{"compound": "TiSiO4", "space_group": "P21", "system": "(001) surface, 4.8 Å film", "method": "GGA-PBE", "computed band gap Eg [eV]": 0.92}
{"compound": "TaMoS4", "space_group": "P-6m2", "system": "under -1% of biaxial strain in the (0001) plane", "method": "LDA+SOC", "remark": "doubtful", "DOS within ~0.4 eV of EF [states/eV per atom]": 0.327}
{"compound": "ordered In0.5Ga0.25Al0.25Sb", "space_group": "P-4m2, no. 115", "system": "Mg(Ga), 1 in 4", "method": "PBEsol+D3", "remark": "doubtful: it includes the strain energy of another functional's geometry", "ΔE_sub [eV]": 0.20}
{"compound": "RuRh", "space_group": "R-3m, no. 166", "system": "neutral Rh(Ru), 32-atom cell, Rh-rich", "method": "SevenNet-0 (machine-learned potential)", "defect formation energy [eV]": 0.12}
{"compound": "SrGaAl2Si", "space_group": "P-3m1, no. 164", "method": "GGA-PBE", "cell volume per atom [Å³/atom]": 23.5}
{"compound": "SiO2", "system": "(110) film, about 12 Å thick, with S for the outermost O", "method": "GGA-PBE", "workfunction [eV]": 3.81}
{"compound": "wurtzite AlSb", "system": "(11-20) face, 10.9 Å film", "method": "PBE0@PBE", "ionization potential [eV]": 5.63, "measured": "AlSb (phase not stated): ionisation energy 5.22 eV (photothreshold)"}
{"compound": "TiReSi", "space_group": "P-62m", "method": "PET-OMat-S (machine-learned potential)", "cell volume per atom [Å³/atom]": 14.5}
{"compound": "Sn3Si3N8", "space_group": "P-6", "system": "O substituting for N (next to 3 Si), 1 in 16", "method": "mBJ", "remark": "doubtful", "total spin moment per cell [μB]": 0.234, "highest spin moment of any atom [μB]": 0.010}
{"compound": "Ta3TiSi8", "space_group": "C222, no. 21", "system": "neutral H(i), 24-atom cell, from the pure elements", "method": "r2SCAN meta-GGA", "defect formation energy [eV]": 1.06}
{"compound": "1T-NiTe2", "method": "GGA-PBE", "DOS within ~0.2 eV of EF [states/eV per atom]": 0.524, "mean magnitude of the group velocity on the Fermi surface [10⁵ m/s]": 6.102}
{"compound": "Pt3S2Se4", "space_group": "P-3m1, no. 164", "system": "In(Pt) (next to 6 Se), 1 in 12", "method": "PBE+D3(BJ)", "cell parameter a [angstrom]": 3.718, "unit-cell edge length c [angstrom]": 14.49, "mean dopant-site bond length (CN = 6) [angstrom]": 2.677, "change in average atomic volume [%]": 1.668}
{"compound": "WTiO4", "space_group": "Imm2, no. 44", "system": "(100) face, 4.0 Å film", "method": "r2SCAN meta-GGA", "electron affinity [eV]": 3.90}
{"compound": "m-HfO2", "method": "HSE06 hybrid DFT", "computed band gap Eg [eV]": 5.61, "measured": "band gap 5.9 eV"}
{"compound": "ordered Ge1.5Si1.5N4", "space_group": "C2, no. 5", "method": "r2SCAN meta-GGA", "remark": "doubtful: it includes the strain energy of another functional's geometry", "heat of formation [eV per atom]": -0.67}
{"compound": "ordered Hf0.25Zr0.5Ti0.25Si", "space_group": "Pm, no. 6", "system": "neutral V(Si) (site 1 of 4), 32-atom cell", "method": "r2SCAN meta-GGA", "average displacement of first-nearest-neighbor atoms away from the defect site [angstrom]": -0.011, "displacement d_max of the most displaced host atom [angstrom]": 0.118}
{"compound": "ordered Sn0.75Ge0.25S0.5Se1.5", "system": "sheet", "method": "GGA-PBEsol", "heat of formation [eV per atom]": -0.29}
{"compound": "Co3Pt2Cu3", "space_group": "P4mm, no. 99", "system": "Ir(Pt) (next to 4 Co and 8 Cu), 25% Ir", "method": "GGA-PBEsol", "DOS within ~0.4 eV of EF [states/eV per atom]": 0.921, "spin polarisation in the vicinity of the Fermi level [%]": -45.10, "total spin moment per cell [μB]": 12.11, "highest spin moment of any atom [μB]": 1.749}
{"compound": "Hf3SSe5", "space_group": "P3m1, no. 156", "system": "neutral V(Se) (site 3 of 5), 63-atom cell", "method": "PBE+D3(BJ)", "average displacement of first-nearest-neighbor atoms away from the defect site [angstrom]": 0.330, "displacement d_max of the most displaced host atom [angstrom]": 0.337}
{"compound": "InB2P2As", "space_group": "I-4m2, no. 119", "system": "neutral B(P), 30-atom cell", "method": "GGA-PBEsol", "displacement d_max of the most displaced host atom [angstrom]": 0.308}
{"compound": "ordered Hg0.5Zn0.5SeO4", "space_group": "Pm, no. 6", "method": "GGA-PBEsol", "avg. distance from Se to its 4 NNs [angstrom]": 1.666}
{"compound": "MnCoPdNi", "space_group": "Pmm2, no. 25", "method": "PET-OMat-S (machine-learned potential)", "heat of formation [eV per atom]": -0.02}
{"compound": "Sn2SiGe3", "space_group": "Cm, no. 8", "system": "(010) face, 6.4 Å film, hydrogen-capped", "method": "GGA-PBE", "surface energy referenced to the bulk and molecular H2 [J/m2]": 0.341}
{"compound": "Ga6Te3SeS2", "system": "neutral V(Ga) (next to 1 Ga and 3 Te) in a sheet, 36-atom cell, from the pure elements", "method": "PW91", "remark": "doubtful: it includes the strain energy of another functional's geometry", "defect formation energy [eV]": 1.13}
{"compound": "α-LiGaO2", "system": "(11-20) face, 5.8 Å film", "method": "GGA-PBEsol", "electron affinity [eV]": 3.31}
{"compound": "Mn3Pt", "space_group": "P6_3/mmc, no. 194", "system": "(0001) face, 4.0 Å film", "method": "r2SCAN meta-GGA", "remark": "doubtful", "computed band gap Eg [eV]": 0.00, "measured": "bulk Mn3Pt (cubic L1_2, Pm-3m): band gap 0 eV (metallic, no gap)"}
{"compound": "ordered Ge0.5Sn0.25Si0.25O2", "space_group": "P1, no. 1", "system": "neutral V(O) (site 7 of 8), 36-atom cell", "method": "GGA-PBEsol", "displacement d_max of the most displaced host atom [angstrom]": 0.482}
{"compound": "Ru2Co3Si5", "space_group": "P4/mmm", "method": "SevenNet-0 (machine-learned potential)", "heat of formation [eV per atom]": -0.49}
{"compound": "WSiC2", "space_group": "P6_3mc, no. 186", "system": "neutral Si(C) (4-fold site), 32-atom cell", "method": "GGA-PBEsol", "DOS within ~0.4 eV of EF [states/eV per atom]": 0.389}
{"compound": "ordered W0.5Mo0.5O3", "space_group": "P4mm, no. 99", "system": "Ta(Mo), 1 in 4", "method": "PBE+U", "remark": "doubtful", "total spin moment per cell [μB]": 0.081, "highest spin moment of any atom [μB]": 0.006}
{"compound": "YSi2TaO8", "space_group": "I-4, no. 82", "system": "neutral V(O) (site 1 of 2), 24-atom cell", "method": "PBE0@PBE", "computed energy gap between occupied and unoccupied states [eV]": 3.147}
{"compound": "AgNO2", "space_group": "Imm2, no. 44", "system": "sheet, 2 layers", "method": "HSE06@PBE", "electron affinity [eV]": 4.91}